{"formula": "(0 1 0) Bi₂Se₂Te surface", "sg": "No. 71", "case": "t_film = 8.7 Å", "xc": "r2SCAN+rVV10", "calculated Eg^dir [eV]": 0.422, "lab value": "bulk Bi2Se2Te (alloy, R-3m): band gap = 0.25 eV (ARPES at 10-80 K)"}
{"formula": "SrCuBi", "sg": "P63/mmc", "case": "(11-20) surface, 6.9 Å film", "xc": "DFT-r2SCAN", "calculated Eg^dir [eV]": 0.190}
{"formula": "(1 1 0) In₂SeS surface", "sg": "No. 31", "case": "t_film = 3.8 Å", "xc": "HSE12", "calculated Eg^dir [eV]": 1.835}
{"formula": "Ge₂SSe", "sg": "No. 14", "xc": "r2SCAN+rVV10", "calculated Eg^dir [eV]": 1.140, "lab value": "Ge2SSe (alloy, Pnma): smallest direct gap = 1.38 eV (polarised absorption and photoreflectance)"}